First-principles data

Ge3Si2C7 [Cm]; GGA-PBE; volume: 11.1 Å³ per atom
ZnAuLa2 [P4/mmm]; PET-OMat-S (machine-learned potential); volume: 26.8 Å³ per atom
Sc2InAlN4 [Pmmm]; GGA-PBEsol; formation energy: -1.25 eV per atom
Ga4PAs3 [I-42m]; GGA-PBE; hole mass (harmonic mean over directions): 0.079 m_e
MoZrCN [P3m1], -3% uniaxial deformation along [0001]; r²SCAN; density of states within about 0.2 eV of the Fermi level: 0.544 states/eV per atom; mean Fermi velocity: 3.643 10⁵ m/s; uniaxial stress, positive in tension: -7.457 GPa
ordered PbS0.5Se0.5 [R-3m], biaxially strained by +1.5% in the (0001) plane, cell otherwise fixed; HSE06@PBE; calculated smallest direct gap: 0.706 eV; vs observed: unstrained PbS0.5Se0.5 (alloy, Fm-3m): band gap = 0.33 eV (300 K)
NbZrO4 [Pc]; GGA-PBEsol; formation energy: -3.04 eV per atom
Pb2HgS2Te [I4mm]; PBEsol+SOC (remark: doubtful: it includes the strain energy of another functional's geometry); formation energy: -0.17 eV per atom
TaSiC2 [P3m1]; PET-OMat-S (machine-learned potential); shear modulus (Hill average): 84.85 GPa; Young's modulus (Hill average): 222.1 GPa; elastic constant C11: 340.5 GPa; elastic constant C12: 105.9 GPa; elastic constant C13: 115.9 GPa; elastic constant C33: 393.4 GPa
Mn4GaAlC2 [P-6m2]; GGA-PBEsol (remark: doubtful); formation energy: -0.23 eV per atom
SnNbS3Se [P3m1]; PBE+D3(BJ); density: 5.047 g/cm³; mean distance to the nearest neighbour: 2.540 Å; lattice constant a: 3.528 Å; lattice constant c: 11.81 Å; mean distance from the Nb site to its 6 nearest neighbours: 2.559 Å
Sc2Ge2Te5 [P-3m1]; DFT-LDA; calculated smallest direct gap: 0.811 eV
AuSb2GaTe5 [P3m1]; DFT-LDA; density of states within about 0.4 eV of the Fermi level: 0.437 states/eV per atom
In2Ag [Fm-3m]; GGA-PBEsol (remark: without LO-TO splitting); highest zone-center phonon: 132 cm⁻¹
TiSiO4 [Cmmm], (001) plane strained biaxially by +0.5%; GGA-PBE; lattice constant a: 6.326 Å; lattice constant b: 6.392 Å; lattice constant c: 2.795 Å; density: 4.113 g/cm³; mean distance to the nearest neighbour: 1.843 Å; shortest distance from Ti to its first shell of neighbours: 1.924 Å
ordered Ta0.5Nb0.5C [P-6m2], (0001) plane strained biaxially by +0.75%; WC; density of states within about 0.2 eV of the Fermi level: 0.842 states/eV per atom; energy relative to the unstrained cell: 2.152 meV/atom; mean in-plane stress, positive in tension: 4.636 GPa
Si3CGe2 [Cm]; DFT-LDA; density of states within about 0.4 eV of the Fermi level: 0.150 states/eV per atom
GaBN2 [P3m1]; DFT-LDA (remark: without LO-TO splitting); highest zone-center phonon: 1095 cm⁻¹
AgLi [Pm-3m], using the MgAg cell parameters; AM05; bulk modulus: 21 GPa
SnGeSi2O8 [P1], -0.8% uniaxial deformation along [001]; HSE06@PBE; calculated band gap: 4.84 eV
wurtzite InAs [P63mc]; GGA-PBEsol; density: 5.576 g/cm³; mean distance to the nearest neighbour: 2.636 Å; lattice constant a: 4.298 Å; lattice constant c: 7.063 Å; shortest distance from In to another atom: 2.636 Å; vs observed: a = 4.274 Å (wurtzite); InAs (F-43m): density = 5.672 g/cm³ (single crystal, 293 K)
MoCo2B4 [Immm], -1.5% biaxial strain in the (010) plane; PET-MAD-S 1.6 (machine-learned potential); volume: 7.9 Å³ per atom; vs observed: unstrained MoCo2B4 (Immm): volume = 8.34 Å³/atom (diffraction)
Sn4Pb2S3Se3 [P2/m], biaxially strained by +1.6% in the (001) plane, cell otherwise fixed; r²SCAN; calculated band gap: 0.00 eV
MoSSe, atomically thin sheet, strained +0.5% along both in-plane axes; HSE06@PBE (remark: doubtful); ionization energy: 6.15 eV